DFT (PBE) run on Ca2Zn3O5 [Immm] finished: average volume per atom = 12.4 Å³ per atom
SevenNet-l3i5 (machine-learned potential) run on Li2BiAsF12 [P-1], +0.8% biaxial strain in the (001) plane finished: average volume per atom = 14.0 Å³ per atom
PET-MAD-S 1.6 (machine-learned potential) run on monoclinic Ge₂Si [C2/m, #12], biaxial ε∥ = +1%, (001) plane finished: average volume per atom = 22.1 Å³ per atom
vdW-DF-cx run on orthorhombic Ag₅CuSn₂ [Pmm2, #25], -3% biaxial (010) strain at constant perpendicular cell length finished: calculated electronic band gap = 0.00 eV
PET-OMat-S+D3(BJ) (machine-learned potential) run on rhombohedral Sb₂S₃ (antimony trisulfide) [R3̄m, #166], biaxial ε∥ = -1.2%, (0001) plane finished: strain energy = 1.902 meV atom⁻¹, average of the two in-plane principal stresses (tension taken as positive) = -1.054 GPa
r2SCAN meta-GGA run on rhombohedral Lu₄O₁₂Ti₃ [R3̄, #148], biaxial ε∥ = -3%, (0001) plane (remark: doubtful) finished: hole effective mass mh* harmonically averaged over directions = 1.754 m₀
PET-MAD-S 1.6 (machine-learned potential) run on trigonal ordered Mg₀.₂₅Cd₀.₅Zn₀.₂₅S [P3m1, #156], ε = -3.6% along [112̄0], all other strain components zero finished: strain energy = 8.717 meV atom⁻¹, uniaxial tensile stress (negative in compression) = -3.364 GPa
revPBE+D3(BJ) run on alpha-tin monoxide [P4/nmm, #129], biaxial ε∥ = +1.6%, (001) plane finished: average volume per atom = 17.9 Å³ per atom; vs experiment: unstrained SnO (P4/nmm): volume = 17.48 Å³/atom (diffraction)